Within rev-vdW-DF2, SnGeS₂ (Pmc2₁) is found to have a min. optical phonon freq. at Γ (imag. as negative) of 41.03 1/cm.
As measured, HfRu (Pm-3m) has a formation enthalpy of -183.6 kJ/mol (calorimetry). B2 HfRu was studied in MACE-MPA-0 (machine-learned potential), where its formation energy equals -0.81 eV/atom.